hcp Re in P63/mmc, at 4 GPa by DFT-PBEsol => a 2.742 Å, unit-cell parameter c 4.430 Å, density 21.45 g/cm³, average nearest-neighbor distance ⟨dNN⟩ 2.722 Å, minimum distance from Re to its nearest neighbors 2.722 Å, longest Re bond length in the first coordination shell 2.742 Å [observed: Re (hcp, P63/mmc) at ambient pressure: a = 2.76, c = 4.46 Å (298 K), density 21 g/cm³ (293 K)]
rock-salt ScP by DFT-PBEsol => a 5.247 Å, density 3.492 g/cm³, average nearest-neighbor distance ⟨dNN⟩ 2.623 Å, mean bond length at the P site for 6-fold coordination 2.623 Å [observed: a = 5.312 Å (X-ray diffraction), density 3.28 g/cm³ (X-ray)]
AlB2-type YB2 in P6/mmm by DFT-PBEsol => a 3.275 Å, unit-cell parameter c 3.821 Å, density 5.172 g/cm³, average nearest-neighbor distance ⟨dNN⟩ 2.156 Å [observed: a = 3.298 Å (AlB2 type), density 5.05 g/cm³ (AlB2 type, calculated from the unit cell)]
rutile-type RuO2, -0.5% uniaxial strain parallel to [110] by DFT-PBEsol => a 4.454 Å, unit-cell parameter c 3.098 Å, density 7.190 g/cm³, average nearest-neighbor distance ⟨dNN⟩ 1.930 Å, minimum distance from O to its nearest neighbors 1.926 Å, longest O bond length in the first coordination shell 1.974 Å [observed: unstrained RuO2 (rutile, P42/mnm): density 7.1 g/cm³; unstrained RuO2 (tetragonal, P42/mnm): a = 4.51, c = 3.11 Å]
B3 AlP, +2% uniaxial strain parallel to [111] by DFT-PBEsol => a 5.490 Å, density 2.327 g/cm³, average nearest-neighbor distance ⟨dNN⟩ 2.372 Å, minimum distance from Al to its nearest neighbors 2.372 Å, longest Al bond length in the first coordination shell 2.393 Å, ⟨ε⊥⟩ -0.420 % [observed: unstrained AlP (sphalerite, F-43m): a = 5.451 Å (298 K); unstrained AlP (zincblende, F-43m): density 2.42 g/cm³ (298 K)]
marcasite-type FeSe2 in Pnnm by DFT-PBEsol => a 4.726 Å, cell parameter along the b axis 5.695 Å, unit-cell parameter c 3.549 Å, density 7.432 g/cm³, average nearest-neighbor distance ⟨dNN⟩ 2.330 Å [observed: a = 4.8 Å (oP6, on the paper's own axes), density 7.134 g/cm³ (ferroselite, 298 K, X-ray cell volume)]
CsCl-type RhIn in Pm-3m by DFT-PBEsol => a 3.189 Å, density 11.15 g/cm³, average nearest-neighbor distance ⟨dNN⟩ 2.762 Å [observed: a = 3.196 Å]
B1 BaS, +1.5% (111) biaxial strain by DFT (r2SCAN) => a 6.457 Å, density 4.181 g/cm³, average nearest-neighbor distance ⟨dNN⟩ 3.229 Å, minimum distance from S to its nearest neighbors 3.229 Å, longest S bond length in the first coordination shell 3.229 Å, (111) out-of-plane strain -1.396 % [observed: unstrained BaS (Fm-3m): density 4.25 g/cm³; unstrained BaS (face-centered cubic, Fm-3m): a = 6.37 Å]
body-centered cubic Ta by DFT-PBEsol => a 3.282 Å, density 16.99 g/cm³, average nearest-neighbor distance ⟨dNN⟩ 2.843 Å [observed: a = 3.3 Å (bcc, bulk), density 16.6 g/cm³ (cubic)]
antifluorite Mg2Sn, pressurized to 1 GPa by DFT-PBEsol => a 6.697 Å, density 3.700 g/cm³, average nearest-neighbor distance ⟨dNN⟩ 2.900 Å, minimum distance from Sn to its nearest neighbors 2.900 Å, longest Sn bond length in the first coordination shell 2.900 Å, volume change -2.178 % [observed: Mg2Sn (Fm-3m) at ambient pressure: a = 6.765 Å (300 K); Mg2Sn (antifluorite, Fm-3m) at ambient pressure: density 3.53 g/cm³]
Hg1 Na2 O2 in I4/mmm, pressurized to 2.5 GPa by DFT-PBEsol => a 3.328 Å, unit-cell parameter c 13.25 Å, density 6.302 g/cm³, average nearest-neighbor distance ⟨dNN⟩ 2.112 Å, minimum distance from O to its nearest neighbors 1.984 Å, longest O bond length in the first coordination shell 1.984 Å [observed: Hg1 Na2 O2 (I4/mmm) at ambient pressure: a = 3.42 Å]
half-Heusler NbFeSb by DFT-PBEsol => a 5.888 Å, density 8.804 g/cm³, average nearest-neighbor distance ⟨dNN⟩ 2.549 Å [observed: a = 5.95 Å (half-Heusler, ceramic)]
delafossite CuInO2 in R-3m by DFT-PBEsol => a 3.310 Å, unit-cell parameter c 17.31 Å, density 6.380 g/cm³, average nearest-neighbor distance ⟨dNN⟩ 1.915 Å, minimum distance from Cu to its nearest neighbors 1.824 Å, longest Cu bond length in the first coordination shell 1.824 Å [observed: a = 3.292, c = 17.388 Å (delafossite)]
Cs2AgBiCl6 double perovskite, pressurized to 4 GPa by DFT-PBEsol => a 10.32 Å, density 4.800 g/cm³, average nearest-neighbor distance ⟨dNN⟩ 2.764 Å, minimum distance from Cs to its nearest neighbors 3.651 Å, longest Cs bond length in the first coordination shell 3.651 Å, volume change -9.508 % [observed: Cs2AgBiCl6 (cubic double perovskite, Fm-3m) at ambient pressure: a = 10.793 Å (single crystal, 298 K, single-crystal X-ray diffraction)]
As1 K1 Zn1 in P63/mmc, +1.5% uniaxial strain parallel to [0001] by DFT-PBEsol => a 4.193 Å, unit-cell parameter c 10.32 Å, density 3.794 g/cm³, average nearest-neighbor distance ⟨dNN⟩ 2.793 Å, minimum distance from As to its nearest neighbors 2.421 Å, longest As bond length in the first coordination shell 2.421 Å [observed: unstrained As1 K1 Zn1 (P63/mmc): a = 4.23, c = 10.234 Å (diffraction)]
zinc-blende BN by DFT-PBEsol => a 3.608 Å, density 3.511 g/cm³, average nearest-neighbor distance ⟨dNN⟩ 1.562 Å, mean bond length at the N site for 4-fold coordination 1.562 Å [observed: a = 3.62 Å (cubic), density 3.4863 g/cm³ (cubic, zinc blende, X-ray diffraction)]